Relaxed structures from a DFT study of Rh on Si's site in ZrSiO4 (I41/amd)

They can include metastable forms and reference structures, such as a clean host or a free molecule. Learned potentials proposed many of the starting structures, and made any amorphous part.

A periodic cell (O64RhSi15Zr16, charge -5), relaxed in r2SCAN with forces of up to 0.13 eV/Å left:
96
Lattice="6.6226 -6.6226 5.988 6.6226 6.6226 5.988 -6.6226 -6.6226 5.988" pbc="T T T"
O 1.195 -1.751 2.625
O -1.576 -2.547 3.353
Si -0.182 -1.686 3.595
Zr 3.218 1.686 3.728
O 3.32 -2.834 4.117
O 3.336 -0.417 4.12
O 0.266 -2.844 4.834
O -0.087 -0.491 4.759
Zr 0.06 -4.898 5.2
Si 3.342 -1.625 5.192
O 4.489 -4.83 5.502
O -4.445 -5.029 5.562
O 2.125 -4.971 5.639
O -2.044 -4.852 5.639
O 4.557 1.692 5.637
O 2.119 1.674 5.714
O 2.153 -1.57 6.287
O 4.564 -1.632 6.251
Zr 0.04 -1.629 6.617
Zr 6.692 5.214 6.621
Si -3.296 -4.944 6.69
Si 3.389 -4.939 6.698
Zr 6.667 -1.751 6.666
Si 3.359 1.689 6.725
O 6.781 -3.687 6.969
O 0.009 -6.13 7.105
O 0.046 -3.703 7.142
O 6.669 0.446 7.105
O 6.594 2.899 7.12
Rh 6.397 -5.597 7.62
O -3.344 -3.714 7.745
O 3.347 -3.689 7.737
O -3.254 -6.169 7.75
O 3.286 -6.156 7.761
O 3.409 0.459 7.776
O 3.333 2.907 7.788
Zr -3.351 -8.238 8.203
Si 0.026 -4.931 8.207
Zr 3.363 -1.615 8.191
Si 6.644 1.665 8.17
Zr 3.541 -8.237 8.264
O 5.662 -7.324 8.3
O -1.208 -8.213 8.592
O 1.259 -8.157 8.558
O 5.444 -1.65 8.62
O -1.19 -1.628 8.582
O 1.269 -1.612 8.586
O 7.898 -1.623 8.652
O 7.879 1.687 9.245
O -1.203 -4.922 9.253
O 1.248 -4.924 9.263
O 5.466 1.519 9.284
O 7.938 -4.98 9.425
O 5.336 -4.807 9.417
Si 0.044 -8.188 9.633
Si 0.041 -1.63 9.641
Zr 3.419 -4.93 9.72
Si 6.663 -1.63 9.693
Zr 9.968 1.693 9.684
Zr 3.365 1.766 9.692
O 3.385 -7.049 10.145
O 3.314 -2.814 10.112
O 9.98 -2.837 10.1
O 3.385 -0.383 10.104
O 10.005 -0.41 10.126
O 2.861 -9.494 10.215
O 0.012 -9.415 10.671
O 0.036 -6.986 10.72
O 0.052 -2.842 10.703
O 0.037 -0.387 10.679
O 6.663 -2.822 10.782
O 6.674 -0.404 10.761
Zr 6.649 -4.964 11.024
Zr 0.036 -11.524 11.218
Si 3.279 -8.287 11.19
Zr 0.013 -4.916 11.192
Si 3.374 -1.596 11.175
Si 9.973 -1.638 11.192
O 2.105 -4.925 11.636
O 4.548 -4.938 11.692
O 4.53 -8.371 12.229
O 11.196 -1.69 12.246
O 2.161 -1.589 12.247
O 4.58 -1.628 12.246
O 8.747 -1.636 12.224
O 2.127 -8.124 12.32
Si 3.315 -4.938 12.707
Zr 6.691 -1.631 12.683
O 6.641 -6.182 13.066
O 6.666 -3.698 13.113
O 3.326 -6.163 13.771
O 3.309 -3.706 13.763
Si 6.667 -4.955 14.135
Zr 3.337 -8.262 14.18
O 5.412 -4.95 15.166
O 7.914 -5.005 15.166

A periodic cell (O64RhSi15Zr16, charge +1), relaxed in r2SCAN with forces of up to 0.37 eV/Å left:
96
Lattice="6.6226 -6.6226 5.988 6.6226 6.6226 5.988 -6.6226 -6.6226 5.988" pbc="T T T"
O -1.216 -1.622 2.685
O 1.217 -1.621 2.687
O 1.359 1.261 3.402
Si 0 -1.674 3.757
Zr 3.4 1.648 3.777
O 3.292 -2.873 4.17
O 3.339 -0.436 4.184
O 0 -2.913 4.807
O -0.001 -0.494 4.885
Zr 0 -4.99 5.225
Si 3.308 -1.661 5.247
O -4.519 -4.964 5.658
O -2.077 -4.959 5.677
O 2.078 -4.959 5.676
O 4.519 -4.966 5.657
O 2.094 1.658 5.699
O 4.54 1.674 5.686
O 2.092 -1.672 6.326
O 4.534 -1.643 6.304
Si -3.308 -4.98 6.743
Si 3.308 -4.98 6.742
Zr 6.623 -1.493 6.69
Zr 0 -1.68 6.766
Si 3.318 1.661 6.762
Zr 6.624 5.054 6.758
O 6.619 -3.614 7.004
O 6.625 -6.095 7.063
O 0.001 -3.748 7.145
O 6.623 0.532 7.138
O 0.001 -6.169 7.175
O 6.623 2.948 7.203
O -3.223 -6.205 7.801
O 3.221 -6.204 7.801
O -3.386 -3.771 7.835
O 3.385 -3.771 7.834
O 3.311 0.437 7.824
O 3.339 2.879 7.829
Zr -3.322 -8.279 8.241
Zr 3.323 -8.278 8.246
Si 0 -4.938 8.234
Zr 3.313 -1.65 8.232
Si 6.623 1.713 8.251
Rh 6.622 -4.71 8.425
O 5.402 -1.567 8.593
O 7.844 -1.57 8.593
O -1.217 -8.245 8.675
O 1.218 -8.243 8.675
O -1.222 -1.669 8.669
O 1.222 -1.668 8.669
O -1.203 -4.918 9.314
O 1.204 -4.917 9.315
O 5.412 1.63 9.328
O 7.834 1.63 9.328
O 5.263 -5.367 9.383
Si 6.622 -1.736 9.64
Si 0.001 -8.228 9.749
Si 0 -1.634 9.737
Zr 3.31 1.656 9.744
Zr 9.935 1.655 9.741
Zr 3.225 -4.974 9.766
O 3.331 -9.496 10.158
O 3.286 -7.057 10.173
O 6.621 -3.282 10.187
O 3.335 -2.88 10.155
O 9.912 -2.881 10.156
O 3.329 -0.441 10.169
O 9.916 -0.441 10.169
O 0.001 -9.443 10.803
O 0 -6.981 10.787
O 0 -2.829 10.833
O 0 -0.399 10.783
O 6.624 -0.671 10.86
Zr 0.001 -11.564 11.198
Si 3.315 -8.283 11.234
Si 3.332 -1.664 11.238
Si 9.915 -1.664 11.238
Zr 6.623 -5.088 11.329
Zr 0.001 -4.879 11.253
O 4.53 -4.964 11.685
O 2.084 -4.948 11.674
O 2.091 -8.265 12.292
O 4.531 -8.297 12.314
O 4.567 -1.726 12.297
O 8.681 -1.727 12.299
O 2.108 -1.637 12.31
O 11.137 -1.635 12.311
Si 3.307 -4.961 12.749
Zr 6.622 -1.603 12.824
O 6.624 -3.728 13.088
O 6.623 -6.185 13.2
O 3.313 -6.185 13.811
O 3.286 -3.743 13.817
Zr 3.311 -8.271 14.22
Si 6.623 -4.919 14.22
O 5.399 -4.904 15.28
O 7.847 -4.904 15.279

A periodic cell (O64RhSi15Zr16, charge -2, atomic moments summing to 1 μB), relaxed in r2SCAN with forces of up to 0.21 eV/Å left:
96
Lattice="6.6226 -6.6226 5.988 6.6226 6.6226 5.988 -6.6226 -6.6226 5.988" pbc="T T T"
O -1.217 -1.628 2.666
O 1.235 -1.628 2.717
Si -0.013 -1.655 3.749
O 1.383 1.221 3.683
Zr 3.323 1.612 3.84
O 3.318 -2.908 4.194
O 3.404 -0.483 4.157
O -0.015 -2.907 4.793
O -0.119 -0.513 4.893
Zr -0.011 -4.979 5.24
Si 3.298 -1.67 5.24
O 4.455 -5.087 5.587
O -2.107 -4.958 5.692
O 2.06 -4.983 5.687
O -4.541 -4.926 5.664
O 4.568 1.644 5.702
O 2.125 1.699 5.814
O 2.06 -1.65 6.285
O 4.484 -1.564 6.323
Zr 6.579 -1.645 6.64
Si 3.313 -4.981 6.731
Zr -0.024 -1.672 6.735
Zr 6.625 5.109 6.733
Si -3.341 -4.993 6.754
O 6.19 -3.584 6.796
Si 3.373 1.667 6.804
O 6.662 -6.171 7.017
O -0.002 -6.189 7.145
O -0.002 -3.758 7.153
O 6.629 0.463 7.168
O 6.632 2.913 7.179
O -3.287 -6.229 7.79
O 3.339 -6.185 7.814
O -3.423 -3.786 7.845
O 3.34 -3.733 7.762
O 3.348 0.442 7.864
O 3.396 2.895 7.859
Zr -3.314 -8.283 8.237
Zr 3.332 -8.259 8.233
Si 0.031 -4.975 8.237
Rh 7.081 -4.51 8.234
Zr 3.307 -1.66 8.231
Si 6.615 1.686 8.231
O -1.213 -8.241 8.603
O 1.24 -8.193 8.61
O 7.805 -1.769 8.623
O 1.209 -1.679 8.637
O -1.246 -1.702 8.651
O 5.362 -1.632 8.677
O -1.193 -4.963 9.299
O 1.258 -4.959 9.289
O 5.401 1.652 9.322
O 7.832 1.654 9.315
O 5.419 -4.93 9.451
Si 0.012 -8.217 9.664
Zr 3.454 -4.965 9.733
Si -0.011 -1.675 9.708
Si 6.598 -1.686 9.713
Zr 9.918 1.63 9.735
Zr 3.297 1.66 9.759
O 3.293 -2.869 10.143
O 9.882 -0.474 10.125
O 3.309 -9.489 10.154
O 3.322 -7.061 10.173
O 9.925 -2.896 10.167
O 3.28 -0.43 10.183
O 0.044 -9.466 10.652
O -0.017 -0.434 10.727
O -0.011 -7.022 10.767
O 0.005 -2.872 10.792
O 6.664 -2.886 10.803
O 6.632 -0.452 10.775
Zr -0.056 -11.571 11.246
Si 3.298 -8.283 11.232
Zr 6.644 -5.022 11.21
Zr 0.042 -4.925 11.227
Si 3.301 -1.667 11.228
Si 9.93 -1.67 11.224
O 2.097 -4.962 11.663
O 4.535 -4.985 11.729
O 2.072 -8.288 12.289
O 4.493 -8.331 12.331
O 2.098 -1.676 12.313
O 4.538 -1.688 12.273
O 8.723 -1.659 12.301
O 11.152 -1.647 12.283
Si 3.293 -4.979 12.747
Zr 6.629 -1.67 12.696
O 6.618 -6.208 13.176
O 6.628 -3.731 13.172
O 3.263 -6.213 13.805
O 3.288 -3.76 13.82
Zr 3.286 -8.305 14.223
Si 6.625 -4.965 14.222
O 5.382 -4.974 15.266
O 7.858 -4.964 15.273

A periodic cell (O64RhSi15Zr16, charge +2, atomic moments summing to 0.9 μB), relaxed in r2SCAN:
96
Lattice="6.6226 -6.6226 5.988 6.6226 6.6226 5.988 -6.6226 -6.6226 5.988" pbc="T T T"
O -1.211 -1.617 2.66
O 1.211 -1.616 2.659
Si 0 -1.641 3.746
Zr 3.432 1.655 3.756
O 3.314 -2.872 4.166
O 3.321 -0.426 4.173
O 0 -2.868 4.806
O 0 -0.412 4.816
Zr 0 -4.968 5.24
Si 3.315 -1.653 5.24
O -4.558 -4.968 5.667
O -2.101 -4.967 5.673
O 2.1 -4.967 5.673
O 4.557 -4.968 5.665
O 2.107 1.656 5.684
O 4.555 1.656 5.676
O 2.096 -1.654 6.313
O 4.542 -1.648 6.307
Si -3.327 -4.968 6.734
Si 3.327 -4.968 6.734
Zr 0.001 -1.673 6.728
Zr 6.623 -1.536 6.724
Zr 6.623 4.849 6.725
Si 3.33 1.655 6.751
O 6.62 -6.241 6.997
O 6.622 -3.69 6.996
O 0 -6.186 7.145
O 0.001 -3.748 7.146
O 6.623 0.459 7.172
O 6.624 2.854 7.174
O -3.348 -6.179 7.82
O 3.349 -6.179 7.82
O -3.351 -3.757 7.821
O 3.351 -3.757 7.821
O 3.333 0.435 7.817
O 3.334 2.875 7.818
Zr -3.309 -8.281 8.234
Zr 3.31 -8.281 8.233
Si 0.001 -4.968 8.202
Rh 6.624 -4.964 8.235
Zr 3.31 -1.655 8.234
Si 6.623 1.656 8.265
O -1.22 -8.257 8.65
O 1.22 -8.256 8.65
O 5.412 -1.694 8.647
O 7.834 -1.694 8.647
O -1.22 -1.678 8.65
O 1.22 -1.677 8.651
O -1.197 -4.968 9.294
O 1.198 -4.968 9.295
O 5.404 1.655 9.322
O 7.842 1.655 9.322
O 5.347 -4.975 9.471
O 7.9 -4.974 9.472
Si 0 -8.259 9.717
Zr 3.193 -4.967 9.743
Si 0 -1.674 9.717
Si 6.623 -1.672 9.733
Zr 3.329 1.655 9.74
Zr 9.917 1.655 9.74
O 3.309 -9.495 10.154
O 3.303 -7.049 10.161
O 3.303 -2.886 10.159
O 9.943 -2.886 10.16
O 3.31 -0.44 10.154
O 9.937 -0.44 10.154
O 0 -9.483 10.783
O 0 -7.035 10.792
O 0 -2.899 10.792
O 6.623 -2.904 10.799
O 0 -0.451 10.785
O 6.623 -0.446 10.795
Zr 0 -11.589 11.092
Si 3.309 -8.276 11.228
Zr 0 -4.967 11.228
Si 3.309 -1.659 11.228
Si 9.937 -1.659 11.228
Zr 6.623 -4.968 11.364
O 2.068 -4.967 11.664
O 4.516 -4.967 11.671
O 2.082 -8.27 12.296
O 4.528 -8.277 12.302
O 2.082 -1.665 12.296
O 4.528 -1.659 12.301
O 8.718 -1.659 12.301
O 11.164 -1.665 12.296
Si 3.293 -4.967 12.738
Zr 6.623 -1.639 12.716
O 6.623 -6.191 13.167
O 6.624 -3.743 13.167
O 3.29 -6.187 13.805
O 3.289 -3.748 13.806
Zr 3.314 -8.277 14.222
Si 6.623 -4.967 14.222
O 5.399 -4.967 15.277
O 7.847 -4.967 15.277

A periodic cell (O168RhSi41Zr42, charge -1), relaxed in r2SCAN:
252
Lattice="-13.2452 0 5.988 -6.6226 -13.2452 0 3.3113 3.3113 14.9701" pbc="T T T"
O -4.503 -8.195 0.291
Si -3.308 -4.96 0.748
O -6.304 -10.262 0.8
O -6.564 -12.758 0.969
O -9.93 -12.821 1.833
O -3.303 -6.18 1.82
O -3.308 -3.741 1.82
Rh -6.867 -11.353 2.245
Si -6.618 -4.96 2.24
Zr -3.304 -1.644 2.26
O -7.816 -8.371 2.633
O -5.39 -8.281 2.655
O -5.404 -1.659 2.669
O -1.217 -1.594 2.686
O -12.037 -11.588 3.327
O -7.839 -4.966 3.313
O -5.4 -4.963 3.312
O -5.46 -11.65 3.52
O -7.953 -11.916 3.692
Si -6.609 -8.305 3.726
Zr -9.931 -4.972 3.741
Zr -3.306 -4.972 3.734
Si -6.62 -1.655 3.744
Zr -9.948 -11.612 3.839
O -9.934 -9.499 4.184
O -9.905 -7.067 4.164
O -3.313 -7.059 4.163
O -9.928 -2.883 4.163
O -3.3 -2.89 4.177
O -3.396 -0.461 4.198
O -13.241 -9.495 4.818
O -6.643 -9.51 4.817
O -13.236 -7.054 4.811
O -6.635 -7.069 4.786
O -6.623 -2.879 4.811
O -6.624 -0.438 4.82
O 0.056 -0.502 4.911
Zr -13.266 -11.587 5.246
Si -9.929 -8.278 5.248
Zr -13.244 -4.952 5.248
Zr -6.622 -4.975 5.228
Si -9.931 -1.658 5.231
Zr -6.651 -11.639 5.312
Si -3.327 -1.678 5.258
O -17.717 -11.644 5.566
O -15.324 -11.581 5.686
O -11.197 -11.587 5.707
O -11.149 -4.971 5.661
O -8.714 -4.969 5.661
O -4.533 -4.969 5.657
O -2.089 -4.97 5.658
O -8.758 -11.537 5.816
O -15.322 -8.286 6.3
O -11.154 -8.266 6.316
O -8.721 -8.281 6.332
O -4.534 -8.283 6.305
O -11.148 -1.663 6.301
O -4.542 -1.686 6.335
O -2.104 -1.651 6.326
O -8.715 -1.649 6.308
Si -16.582 -11.595 6.724
Zr -13.242 -8.273 6.738
Zr -6.629 -8.294 6.726
Si -9.933 -4.962 6.736
Si -3.311 -4.967 6.724
Zr -6.631 -1.656 6.742
Zr -13.24 -1.576 6.725
Si -10.003 -11.571 6.809
O -6.633 -6.195 7.143
O -6.637 -3.752 7.149
O -13.256 -10.363 7.174
O -6.626 -10.357 7.203
O -13.245 -6.175 7.157
O -13.246 -3.726 7.163
O -6.639 0.436 7.175
O -0.011 0.422 7.216
O -16.625 -10.37 7.79
O -9.936 -6.179 7.811
O -3.31 -6.188 7.791
O -9.935 -3.74 7.806
O -3.31 -3.748 7.8
O -9.974 0.44 7.808
O -10.026 -10.354 7.878
O -3.381 0.443 7.861
Si -13.281 -11.586 8.246
Zr -16.567 -8.283 8.218
Zr -3.314 -8.28 8.222
Si -6.633 -4.975 8.216
Si -13.244 -4.949 8.226
Zr -9.949 -1.642 8.231
Zr -3.318 -1.646 8.245
Si -6.639 -11.584 8.261
Zr -9.937 -8.267 8.252
O -14.472 -8.276 8.656
O -12.03 -8.263 8.664
O -7.848 -8.273 8.664
O -5.406 -8.272 8.655
O -7.854 -1.656 8.657
O -5.414 -1.659 8.664
O -1.224 -1.657 8.665
O -12.029 -1.623 8.657
O -14.505 -11.583 9.307
O -12.063 -11.588 9.328
O -14.463 -4.97 9.3
O -12.025 -4.968 9.302
O -7.848 -4.97 9.296
O -5.41 -4.971 9.277
O -1.24 1.666 9.327
O 1.211 1.66 9.323
Zr -16.644 -11.594 9.742
Si -13.254 -8.275 9.729
Si -6.623 -8.276 9.73
Zr -9.938 -4.958 9.729
Zr -3.311 -4.953 9.694
Si -6.636 -1.652 9.731
Si -13.239 -1.64 9.743
Si -0.001 -1.649 9.731
Zr -9.961 -11.577 9.765
O -16.561 -9.499 10.148
O -3.318 -7.044 10.132
O -3.311 -2.855 10.138
O -9.931 -9.483 10.183
O -9.93 -7.047 10.165
O -9.942 -2.877 10.157
O -9.93 -0.442 10.163
O -3.315 -0.422 10.169
O -13.249 -9.492 10.805
O -6.63 -9.493 10.805
O -13.251 -7.057 10.802
O -6.624 -7.052 10.797
O -13.253 -2.899 10.779
O -6.638 -2.873 10.8
O -6.633 -0.436 10.805
O -0.003 -0.43 10.805
Zr -13.274 -11.588 11.222
Si -16.559 -8.282 11.219
Si -9.927 -8.261 11.245
Si -3.318 -8.268 11.198
Zr -13.245 -4.967 11.22
Zr -6.626 -4.963 11.209
Si -9.933 -1.659 11.233
Si -3.31 -1.647 11.227
Zr -0.003 1.663 11.235
O -8.715 -4.96 11.649
O -4.538 -4.88 11.583
O -2.088 -4.902 11.598
O 2.092 1.634 11.639
O -17.774 -11.6 11.708
O -15.335 -11.591 11.662
O -11.153 -4.966 11.655
O -4.542 1.666 11.665
O -2.097 1.665 11.669
O -15.34 -8.281 12.294
O -11.15 -8.264 12.31
O -8.707 -8.262 12.318
O -4.544 -8.278 12.257
O -11.138 -1.679 12.323
O -8.71 -1.658 12.303
O -4.532 -1.647 12.295
O -2.088 -1.645 12.296
Zr -13.244 -8.278 12.722
Zr -6.607 -8.27 12.733
Si -9.931 -4.966 12.725
Si -3.319 -4.9 12.651
Zr -13.241 -1.667 12.732
Zr -6.622 -1.654 12.724
Zr 0.005 -1.647 12.72
Si -9.92 1.65 12.741
Si -3.319 1.668 12.733
O -13.236 -6.192 13.145
O -6.616 -6.178 13.13
O -13.237 -3.753 13.141
O -6.626 -3.744 13.146
O -13.245 -10.368 13.152
O -6.62 -10.363 13.155
O -6.624 0.435 13.151
O 0.002 0.444 13.152
O -3.356 -6.144 13.645
O -16.539 -10.373 13.81
O -9.935 -10.359 13.805
O -9.928 -6.185 13.799
O -9.92 -3.752 13.804
O -3.307 -3.704 13.753
O -9.913 0.432 13.817
O -3.315 0.447 13.801
Zr -3.265 -8.253 14.149
Zr -9.926 -8.272 14.233
Si -13.235 -4.971 14.212
Si -6.618 -4.969 14.213
Zr -9.93 -1.659 14.229
Zr -3.308 -1.635 14.223
Si -6.619 1.656 14.221
Si 0.004 1.662 14.228
O -14.463 -8.274 14.639
O -12.022 -8.277 14.643
O -5.392 -8.258 14.642
O -7.837 -1.668 14.65
O -5.399 -1.653 14.643
O -1.215 -1.645 14.643
O -7.833 -8.262 14.675
O -12.023 -1.661 14.654
O -14.457 -4.965 15.274
O -12.016 -4.964 15.288
O -7.83 -4.994 15.298
O -5.397 -4.964 15.277
O -7.836 1.653 15.294
O -5.397 1.654 15.292
O -1.22 1.661 15.295
O 1.22 1.66 15.3
Zr -3.286 -4.955 15.623
Si -13.244 -8.276 15.712
Si -6.596 -8.289 15.734
Zr -9.925 -4.969 15.721
Si -6.615 -1.665 15.718
Zr -9.934 1.653 15.719
Zr -3.306 1.664 15.726
O -16.56 -9.494 16.125
O -9.937 -9.493 16.15
O -9.935 -7.058 16.149
O -9.924 -2.883 16.148
O -3.307 -2.857 16.132
O -9.931 -0.446 16.143
O -3.309 -0.422 16.146
O -13.239 -9.499 16.778
O -13.239 -7.052 16.777
O -6.527 -7.082 16.827
O -13.239 -2.868 16.787
O -6.607 -2.888 16.788
O -6.616 -0.446 16.79
Si -9.935 -8.276 17.224
Zr -13.238 -4.96 17.199
Zr -6.602 -4.984 17.217
Si -9.929 -1.661 17.218
Zr -6.619 1.653 17.207
O -11.138 -4.967 17.635
O -8.698 -4.976 17.643
O -8.712 1.63 17.62
O -4.527 1.657 17.639
O -15.325 -8.27 18.23
O -11.162 -8.274 18.288
O -11.149 -1.654 18.287
O -8.706 -1.663 18.286
Zr -13.24 -8.282 18.7
Si -9.922 -4.965 18.713
Si -9.93 1.634 18.696
O -13.243 -6.173 19.119
O -13.211 -3.736 19.113
O -6.604 2.86 19.113
O -9.926 2.867 19.729
O -9.931 0.426 19.777
Si -13.221 -4.95 20.188
O -12.025 -1.653 20.631

A periodic cell (O168RhSi41Zr42, charge +1), relaxed in r2SCAN:
252
Lattice="-13.2452 0 5.988 -6.6226 -13.2452 0 3.3113 3.3113 14.9701" pbc="T T T"
O -4.536 -8.26 0.318
Si -3.31 -4.967 0.747
O -6.63 -12.869 0.974
O -6.628 -10.305 0.97
O -9.902 -12.801 1.83
O -3.318 -6.187 1.82
O -3.303 -3.747 1.821
Rh -6.626 -11.584 2.243
Zr -3.31 -1.657 2.247
Si -6.621 -4.93 2.253
O -7.835 -8.31 2.66
O -5.413 -8.31 2.66
O -5.398 -1.643 2.674
O -1.209 -1.624 2.663
O -12.062 -11.589 3.315
O -7.841 -4.953 3.32
O -5.4 -4.95 3.319
O -7.903 -11.594 3.52
Si -6.624 -8.29 3.748
Zr -9.933 -4.968 3.743
Zr -3.311 -4.966 3.744
Si -6.619 -1.651 3.745
Zr -10.034 -11.589 3.767
O -9.949 -9.503 4.173
O -9.926 -7.065 4.163
O -3.324 -7.063 4.161
O -9.927 -2.878 4.167
O -3.3 -2.869 4.163
O -3.325 -0.431 4.174
O -13.252 -9.513 4.814
O -6.624 -9.504 4.833
O -13.247 -7.079 4.813
O -6.624 -7.06 4.806
O -6.621 -2.872 4.816
O -6.626 -0.432 4.818
O 0.001 -0.433 4.838
Si -9.937 -8.279 5.242
Zr -13.245 -5.007 5.23
Zr -6.624 -4.963 5.238
Si -9.932 -1.658 5.237
Si -3.31 -1.655 5.243
Zr -13.279 -11.596 5.253
Zr -6.623 -11.591 5.361
O -17.794 -11.591 5.645
O -15.355 -11.591 5.677
O -11.18 -11.589 5.676
O -8.734 -11.587 5.696
O -11.156 -4.975 5.664
O -8.716 -4.968 5.664
O -4.532 -4.962 5.659
O -2.092 -4.963 5.659
O -15.344 -8.294 6.314
O -11.157 -8.278 6.313
O -8.715 -8.282 6.313
O -4.533 -8.283 6.31
O -11.155 -1.673 6.308
O -4.531 -1.659 6.313
O -2.09 -1.651 6.314
O -8.717 -1.646 6.316
Si -16.586 -11.591 6.734
Zr -13.247 -8.294 6.737
Zr -6.626 -8.265 6.741
Si -9.936 -4.969 6.736
Si -3.312 -4.963 6.731
Zr -13.241 -1.758 6.717
Zr -6.621 -1.661 6.738
Si -9.959 -11.587 6.754
O -13.243 -10.377 7.164
O -6.62 -10.37 7.195
O -13.248 -6.213 7.16
O -6.624 -6.184 7.156
O -13.244 -3.786 7.167
O -6.627 -3.748 7.158
O -6.62 0.431 7.165
O 0.004 0.437 7.196
O -16.604 -10.379 7.819
O -9.948 -10.366 7.821
O -9.934 -6.187 7.81
O -3.313 -6.183 7.799
O -9.941 -3.747 7.808
O -3.311 -3.744 7.806
O -9.976 0.443 7.819
O -3.326 0.436 7.819
Si -13.218 -11.596 8.233
Zr -16.557 -8.276 8.232
Zr -9.937 -8.275 8.237
Zr -3.312 -8.276 8.219
Si -13.245 -5.005 8.241
Si -6.625 -4.966 8.231
Zr -9.93 -1.66 8.235
Zr -3.311 -1.652 8.235
Si 0.008 1.656 8.271
O -14.469 -8.293 8.66
O -12.029 -8.286 8.659
O -7.844 -8.275 8.657
O -5.405 -8.275 8.655
O -7.843 -1.652 8.659
O -5.404 -1.656 8.657
O -1.216 -1.657 8.658
O -12.033 -1.623 8.65
O -14.437 -11.592 9.305
O -12.009 -11.592 9.311
O -14.467 -4.985 9.306
O -12.025 -4.985 9.308
O -7.845 -4.966 9.303
O -5.405 -4.966 9.3
O -1.217 1.655 9.325
O 1.234 1.656 9.322
O -18.593 -11.597 9.508
Zr -9.924 -11.585 9.739
Si -13.248 -8.286 9.732
Si -6.624 -8.277 9.73
Zr -9.933 -4.967 9.731
Zr -3.312 -4.956 9.717
Si -6.621 -1.653 9.732
Si 0.003 -1.656 9.732
Si -13.243 -1.645 9.739
Zr -16.461 -11.592 9.756
O -3.315 -7.051 10.132
O -16.545 -9.503 10.159
O -9.931 -9.494 10.16
O -9.936 -7.056 10.155
O -9.943 -2.871 10.152
O -3.311 -2.866 10.151
O -9.916 -0.434 10.161
O -3.306 -0.428 10.156
O -13.243 -9.505 10.806
O -6.624 -9.497 10.803
O -13.249 -7.065 10.802
O -6.627 -7.057 10.802
O -13.243 -2.877 10.794
O -6.623 -2.872 10.803
O -6.619 -0.432 10.803
O 0.006 -0.436 10.805
Si -16.558 -8.279 11.226
Si -9.937 -8.274 11.229
Si -3.319 -8.276 11.185
Zr -13.244 -4.974 11.226
Zr -6.624 -4.963 11.223
Si -9.931 -1.657 11.231
Si -3.308 -1.648 11.225
Zr -6.589 1.654 11.241
Zr 0.01 1.654 11.239
O -8.714 -4.964 11.649
O -4.533 -4.943 11.637
O -2.091 -4.944 11.637
O 2.1 1.633 11.649
O -17.754 -11.595 11.685
O -15.308 -11.594 11.661
O -11.154 -4.965 11.651
O -4.515 1.664 11.658
O -2.08 1.666 11.66
O -15.338 -8.275 12.297
O -11.155 -8.274 12.302
O -8.717 -8.272 12.303
O -4.537 -8.277 12.263
O -11.151 -1.653 12.303
O -8.71 -1.66 12.302
O -4.527 -1.642 12.299
O -2.089 -1.645 12.299
Zr -13.246 -8.279 12.724
Zr -6.64 -8.276 12.719
Si -9.933 -4.965 12.722
Si -3.312 -4.936 12.704
Zr -13.243 -1.67 12.73
Zr -6.62 -1.657 12.725
Zr 0.002 -1.658 12.723
Si -9.903 1.651 12.74
Si -3.296 1.672 12.73
O -13.245 -6.187 13.145
O -6.618 -6.186 13.146
O -13.244 -3.75 13.144
O -6.624 -3.746 13.146
O -13.231 -10.371 13.153
O -6.611 -10.369 13.152
O -6.606 0.436 13.152
O 0.003 0.435 13.152
O -16.533 -10.372 13.802
O -9.924 -10.357 13.801
O -9.931 -6.184 13.795
O -3.313 -6.164 13.76
O -9.931 -3.748 13.796
O -3.31 -3.718 13.785
O -9.908 0.431 13.808
O -3.301 0.452 13.8
Zr -3.321 -8.278 14.098
Zr -9.94 -8.269 14.223
Si -13.244 -4.969 14.218
Si -6.622 -4.965 14.217
Zr -9.928 -1.663 14.224
Zr -3.308 -1.619 14.211
Si -6.609 1.655 14.225
Si 0.007 1.655 14.223
O -14.468 -8.278 14.641
O -12.028 -8.275 14.646
O -5.401 -8.277 14.626
O -12.022 -1.66 14.647
O -7.835 -1.66 14.646
O -5.394 -1.653 14.647
O -1.219 -1.65 14.646
O -7.844 -8.275 14.655
O -14.465 -4.966 15.287
O -12.025 -4.966 15.291
O -7.837 -4.976 15.296
O -5.399 -4.95 15.287
O 1.229 1.637 15.292
O -7.829 1.652 15.295
O -5.392 1.657 15.298
O -1.209 1.669 15.3
Si -13.251 -8.279 15.715
Si -6.613 -8.278 15.713
Zr -9.935 -4.967 15.714
Zr -3.313 -4.863 15.693
Si -6.616 -1.657 15.718
Zr -9.918 1.645 15.719
Zr -3.305 1.672 15.723
O -16.559 -9.505 16.125
O -9.949 -9.492 16.145
O -9.95 -7.054 16.143
O -9.93 -2.884 16.141
O -3.309 -2.837 16.148
O -9.929 -0.447 16.145
O -3.307 -0.411 16.145
O -13.25 -9.498 16.789
O -13.253 -7.059 16.788
O -6.589 -7.067 16.8
O -13.245 -2.875 16.792
O -6.611 -2.878 16.791
O -6.619 -0.439 16.793
Si -9.969 -8.273 17.21
Zr -13.245 -4.965 17.21
Zr -6.626 -4.964 17.215
Si -9.931 -1.667 17.215
Zr -6.612 1.653 17.215
O -11.155 -4.975 17.637
O -8.714 -4.981 17.64
O -8.705 1.632 17.632
O -4.526 1.662 17.643
O -15.347 -8.277 18.251
O -11.177 -8.278 18.292
O -11.15 -1.67 18.288
O -8.711 -1.674 18.287
Zr -13.252 -8.279 18.705
Si -9.936 -4.984 18.708
Si -9.925 1.624 18.701
O -13.257 -6.189 19.135
O -13.241 -3.747 19.134
O -6.629 2.876 19.137
O -9.926 0.405 19.779
O -9.928 2.853 19.755
Si -13.248 -4.967 20.205
O -12.022 -1.662 20.635
